First-principles data

TaV5Rh2 (space group No. 115) (biaxially strained by -2% in the (001) plane) was studied in r²SCAN, where its lattice constant a equals 4.711 Å, its lattice constant c equals 4.934 Å, its density equals 9.727 g/cm³, its mean distance to the nearest neighbour equals 2.453 Å, its shortest distance from Rh to its first shell of neighbours equals 2.634 Å and its longest distance from Rh to its first shell of neighbours equals 2.778 Å. BaCrS2 (space group P4/nmm) (-1.5% biaxial strain in the (001) plane) was studied in PBEsol, where its lattice constant a equals 4.466 Å, its lattice constant c equals 8.982 Å, its density equals 4.699 g/cm³, its mean distance to the nearest neighbour equals 2.539 Å, its shortest distance from Cr to its first shell of neighbours equals 2.351 Å and its longest distance from Cr to its first shell of neighbours equals 2.369 Å. ZrTi2Se6 (space group No. 12) (biaxially strained by -1% in the (001) plane) was studied in r2SCAN+D3(BJ), where its lattice constant a equals 16.06 Å, its lattice constant b equals 3.595 Å, its lattice constant c equals 7.646 Å, its density equals 5.174 g/cm³, its mean distance to the nearest neighbour equals 2.564 Å and its shortest distance from Se to its first shell of neighbours equals 2.531 Å. TiSn3SSe7 (space group No. 6) was studied in r2SCAN+D3(BJ), where its lattice constant a equals 6.544 Å, its lattice constant b equals 3.749 Å, its lattice constant c equals 12.19 Å, its density equals 5.490 g/cm³, its mean distance to the nearest neighbour equals 2.620 Å and its β of the conventional cell equals 90.48 °. Li2CaAg2As2 (space group No. 166) (-0.75% axial strain in the [0001] direction) was studied in r²SCAN, where its lattice constant a equals 4.449 Å, its lattice constant c equals 22.89 Å, its density equals 5.326 g/cm³, its mean distance to the nearest neighbour equals 2.683 Å, its shortest distance from Ag to its first shell of neighbours equals 2.602 Å and its longest distance from Ag to its first shell of neighbours equals 2.735 Å. Ti2Pt3 (space group No. 63) was studied in r²SCAN, where its lattice constant a equals 14.20 Å, its lattice constant b equals 4.751 Å, its lattice constant c equals 4.634 Å, its density equals 14.47 g/cm³ and its mean distance to the nearest neighbour equals 2.640 Å. pyrochlore bismuth iridate was studied in r²SCAN, where its lattice constant a equals 10.36 Å, its density equals 10.92 g/cm³, its mean distance to the nearest neighbour equals 2.079 Å, its shortest distance from Ir to its first shell of neighbours equals 2.018 Å and its longest distance from Ir to its first shell of neighbours equals 2.018 Å. In the lab, Bi2Ir2O7 (Fd-3m) shows a = 10.325 Å (cubic pyrochlore, powder, quoted from earlier report). Within r2SCAN+rVV10, C2H12B2N2 (space group P21/c) is found to have a lattice constant a of 4.497 Å, a lattice constant b of 6.696 Å, a lattice constant c of 9.608 Å, a density of 1.110 g/cm³, a mean distance to the nearest neighbour of 1.113 Å and a β of the conventional cell of 117.6 °. When it is measured, a = 4.576, b = 6.811 Å (single crystal, 100 K, single-crystal diffraction, on the paper's own axes).